Simulation summary

| Crystal | Symmetry | System | Theory | Remark | V/N [Å3/atom] | experiment |
|---|---|---|---|---|---|---|
| Ge₂Mo₃SiTi₃ | P6̄2m, #189 | - | r2SCAN meta-GGA | - | 15.4 | - |
| AuPd₃ | Pmm2, #25 | - | DFT (PBEsol) | - | 15.2 | - |
| r-boron nitride | R3m, #160 | -2% axial strain in the [112̄0] direction | GFN1-xTB (tight binding) | - | 9.1 | unstrained BN (F-43m): volume 5.91 Å³/atom (diffraction) |
| Al₂As₂InN | Cm, #8 | - | DFT-LDA | - | 18.8 | - |
| ordered Sr₁.₅Ca₀.₅AuSb | P4̄m2, #115 | - | r2SCAN meta-GGA | - | 29.5 | - |
| AgBZn₂ | R3m, #160 | - | PET-OMat-S (machine-learned potential) | - | 13.8 | - |
| NbPt₂Ru | P4/mmm, #123 | - | PET-MAD-S 1.6 (machine-learned potential) | - | 15.1 | - |
| F₅K₂Sc | P4/mmm, #123 | - | r2SCANh | - | 18.6 | - |
| half-Heusler CdLiSb | - | - | DFT (PBEsol) | - | 24.2 | - |
| ordered Ti₀.₅Zr₀.₅S₁.₅Se₀.₅ | Pm, #6 | - | MACE-MPA-0+D3(BJ) (machine-learned potential) | - | 21.3 | - |
| AuCoP | P4/nmm, #129 | - | PET-OMat-S (machine-learned potential) | - | 14.2 | - |
| H₆PdSr | R3̄m, #166 | -1.5% axial strain in the [0001] direction | r2SCAN meta-GGA | - | 10.3 | - |
| CuNbRu₂ | P4/mmm, #123 | - | MACE-MPA-0 (machine-learned potential) | doubtful: it relaxed to a cell whose proportions differ from the given one's by over 8% | 14.4 | - |
| FePV | P6₃/mmc, #194 | - | HSE06 hybrid DFT | - | 11.0 | - |
| As₂Ni₂Ta | P3̄m1, #164 | - | vdW-DF3-opt2 | - | 15.2 | - |
| CTaTi₃ | Pm3̄m, #221 | - | LDA+SOC | - | 14.2 | - |